First-principles data

compound & symmetry & system & functional & remark & result & lab value \\
\hline
Au2ZnIn2Se4S & Cm & - & r2SCAN meta-GGA & doubtful: this method may have relaxed the cell to another structure than the given one & V/N 26 Å³/atom & - \\
cubic magnesium peroxide & - & (001) biaxial strain, ε = -4.5% & PBEsol+D3 & - & theoretical minimum direct energy gap 3.940 eV & MgO2 (Pa-3): optical gap = 4.41 eV (nanostructure, UV-Vis absorption) \\
rhombohedral MoNi4 & R-3m, #166 & - & r2SCAN meta-GGA & - & V/N 12 Å³/atom & MoNi4 (I4/m): volume = 11.66 Å³/atom (diffraction) \\
tetragonal HfTiMnIr & P4mm, #99 & - & DFT (PBEsol) & - & Debye temperature Θ_D from the average sound velocity 353.9 K & - \\
trigonal cesium zirconium chloride & P-3m1, #164 & +1.5% axial strain in the [1-100] direction & HSE06 hybrid DFT & - & average lateral strain -0.343 % & - \\
B19 TiPd & Pmma & - & SevenNet-l3i5 (machine-learned potential) & - & V/N 16 Å³/atom & TiPd (Pm-3m): volume = 16.08 Å³/atom (diffraction) \\
PbTi2SnO6 & Amm2 & +3.6% biaxial strain in the (001) plane & DFT (PBEsol) & without LO-TO splitting & highest optical phonon frequency at Γ 812 1/cm & - \\
rhombohedral BeHgZn2S4 & R3m, #160 & - & B3LYP & - & theoretical band gap 2.2 eV & - \\